Simulation summary

Compound, Space group, Case, Theory, Volume [Å³ per atom], observed
epsilon-NbN, P6_3/mmc, -, SCAN, 10.8, NbN (Fm-3m): volume 10.57 Å³/atom (diffraction)
In2Te3, Cmc2_1, +0.5% biaxial strain in the (001) plane, PET-MAD-S 1.6+D3(BJ) (machine-learned potential), 33.8, unstrained In2Te3 (F-43m): volume 35.18 Å³/atom (diffraction)
BaAgP, P6_3/mmc, -, r2SCAN meta-GGA, 26.4, volume 25.76 Å³/atom (diffraction)
Heusler ScPt2Al, -, -, PET-OMAD-S (machine-learned potential), 15.7, -
Zr4Ti2BSb2, Amm2, +1% biaxial strain in the (100) plane, r2SCAN meta-GGA, 19.5, -
CaAgTeF, P4/nmm, -0.5% uniaxial strain along [001], HSE06 hybrid DFT, 21.0, -
C6H12S2, P-1, at 1.5 GPa, rVV10, 8.9, -
LiSr2AuO4, P4/mmm, +2% biaxial strain in the (001) plane, r2SCAN meta-GGA, 14.4, -
ordered Hf0.5Zr0.5O2, Cmmm, -, PET-OMat-S (machine-learned potential), 12.9, -
La3In4Ge2, C2/m, -1.5% biaxial strain in the (001) plane, DFT (PBEsol), 25.9, -
Fe5PdNi6, Cmmm, -1.5% uniaxial strain along [100], DFT (PBEsol), 11.1, -
La3Pt2N3P2, I4/mmm, -, MACE-MPA-0 (machine-learned potential), 16.9, -